Computed values

## rock-salt RbH
PBEsol results
volume: 25.8 Å³ per atom
measured: volume 27.50 Å³/atom (diffraction)

## Hg1 Mg1 Se2 (P3m1, No. 156)
WC results
volume: 28.3 Å³ per atom

## C2 Nb1 W1 (Pmm2, No. 25)
r2SCAN results
volume: 11.0 Å³ per atom

## C5 Ti8 (R-3m, No. 166)
SevenNet-l3i5 (machine-learned potential) results
volume: 12.5 Å³ per atom

## Cd1 O7 V3 (R-3, No. 148)
PBE+U results
volume: 13.2 Å³ per atom

## Lu3 O7 Ta1 (C222_1, No. 20)
MACE-MPA-0 (machine-learned potential) results
volume: 12.9 Å³ per atom

## LaScSi2O7 (C2), at 16 GPa
SevenNet-0 (machine-learned potential) results
volume: 11.3 Å³ per atom

## CuPt-type InGaAs2
PBE results
volume: 27.2 Å³ per atom